Computed values

compound & space group & system & functional & remark & result & measured \\
\hline
NaNbO$_{3}$ & #161 & (11$\bar{2}$0) surface plane, 5.4-Å-thick slab & LDA & - & theoretical bandgap energy 3.38 eV & NaNbO3 (Pbcm): optical gap 3.5 eV (at an unstated temperature, by electron energy-loss spectroscopy, on a polycrystal) \\
ordered LiTa$_{0.5}$Nb$_{0.5}$O$_{3}$ & #146 & Mg$_{\mathrm{Li}}$ defect (site 1 of 2), site fraction 1/8 & PBE & - & substitution energy E$_{sub}$ 0.19 eV & - \\
ordered HgSe$_{0.5}$Te$_{0.5}$ & #156 & - & PBE+D3(BJ) & doubtful: it includes the strain energy of another functional's geometry & formation energy per atom -0.09 eV per atom & - \\
B1 LiH & - & - & PET-OMAD-S (machine-learned potential) & - & shear modulus (VRH average) 37.63 GPa; VRH Young's modulus 84.60 GPa; C$_{11}$ 87.19 GPa; C$_{12}$ 12.69 GPa; C$_{44}$ 37.88 GPa & shear modulus 36 GPa (isotropic average of measured elastic constants), Young's modulus 77.6 GPa (polycrystal, 298 K, 7Li isotope, ultrasound), C11 67.2 GPa (298 K, adiabatic, 7Li isotope), C12 15.4 GPa (single crystal, 298 K, 7Li isotope, adiabatic), C44 47.2 GPa (0 K, adiabatic, 7Li isotope) \\
ordered PbZr$_{0.5}$Ti$_{0.5}$O$_{3}$ & #99 & Bi$_{\mathrm{Pb}}$ defect, site fraction 1/6 & SevenNet-0 (machine-learned potential) & - & substitution energy E$_{sub}$ 0.84 eV & - \\
ordered Sn$_{0.2}$Si$_{0.8}$C & #8 & Sb$_{\mathrm{Sn}}$ defect, site fraction 1/5 & PBEsol & - & theoretical widest band gap in the vicinity of the Fermi level 0.955 eV; theoretical E$_{LUMO}$ − E$_{HOMO}$ 0.000 eV & - \\
FeCo8Se8 & Fm-3m & - & PBEsol & - & formation energy per atom -0.33 eV per atom & - \\
Si$_{5}$C$_{3}$ & #215 & - & PET-OMat-S (machine-learned potential) & - & enthalpy of mixing ΔH$_{mix}$ with respect to pure Fd$\bar{3}$m carbon and Fd$\bar{3}$m silicon 136.5 meV/atom & - \\
MgHfB4 & Pmmm & - & PBEsol & - & bulk modulus B 207 GPa & - \\
Bi$_{2}$Te$_{2}$Se & #160 & freestanding sheet, 2 monolayers & PBE+D3(BJ) & doubtful & VBM depth below vacuum 4.80 eV & - \\
AgGaNBr & #160 & (11$\bar{2}$0) surface plane, 6.6-Å-thick slab & PBEsol & - & surface energy 0.49 J/m² & - \\
ordered GaP$_{0.5}$Sb$_{0.5}$ & #31 & (100) surface plane, 8.3-Å-thick slab & HSE03 & - & theoretical bandgap energy 1.72 eV & - \\
Cd$_{9}$ZnHg$_{2}$S$_{12}$ & #8 & - & r2SCAN & - & volume 25.0 Å^3/atom & - \\
marcasite-type OsP$_{2}$ & #58 & P$_{\mathrm{Os}}^{0}$ defect, periodic cell with 24 atoms & r2SCAN & - & mean outward relaxation of the nearest neighbours around the defect 0.011 Å; maximum host-atom displacement 0.175 Å & - \\
ordered Hf$_{0.25}$Ti$_{0.75}$O$_{2}$ & #21 & Vac$_{\mathrm{O}}^{0}$ defect (site 2 of 3), periodic cell with 36 atoms & r2SCAN & - & net μ$_{spin}$ per cell 0.000 Bohr magnetons; maximum local spin moment 0.000 Bohr magnetons & - \\
ordered W$_{0.5}$Mo$_{0.5}$ & #65 & (010) surface plane, 11.2-Å-thick slab & PBEsol & doubtful & N(E) within ~0.2 eV of E$_{F}$ 0.746 states/eV per atom & - \\
wurtzite MgSe & - & (10$\bar{1}$0) surface plane, 11.0-Å-thick slab & r2SCAN+D3(BJ) & doubtful: it includes the strain energy of another functional's geometry & surface energy 0.62 J/m² & - \\
cubic V$_{3}$Si & - & - & r2SCAN & - & N(E) within ~0.4 eV of E$_{F}$ 1.184 states/eV per atom & - \\
vacancy-ordered double perovskite Rb$_{2}$SnBr$_{6}$ & - & (111) surface plane, 18.4-Å-thick slab & r2SCAN & - & surface energy 0.07 J/m² & - \\
ordered ZrS$_{0.5}$Se$_{1.5}$ & #8 & Se$_{\mathrm{S}}^{0}$ defect, 36-atom supercell, referenced to the pure elements & r2SCAN+D3(BJ) & - & defect formation enthalpy ΔH$_{f}$ 0.43 eV & - \\
Ga$_{3}$AlIn$_{2}$Sb$_{6}$ & #8 & - & r2SCAN & doubtful: the cells may differ in a second way, such as a distortion that only some of them made, so their differences needn't come from the stated change & average distance from Al to its 5 nearest neighbors 2.825 Å & - \\
Ti$_{2}$NbN$_{3}$ & #71 & - & rVV10 & doubtful: it includes the strain energy of another functional's geometry & formation energy per atom -1.53 eV per atom & - \\
Si10GeCSn8 & P1 & - & PBE & - & mixing enthalpy with respect to Cm Si$_{5}$GeSn$_{4}$ and Cm Si$_{5}$CSn$_{4}$ 12.18 meV/atom & - \\
cuprite-type Ag$_{2}$O & - & (111) surface plane, 5.4-Å-thick slab & HSE06+D3(BJ) & - & theoretical E$_{g}$ (direct) 1.635 eV & bulk Ag2O (Pn-3m): band gap 1.4 eV (direct, approximate) \\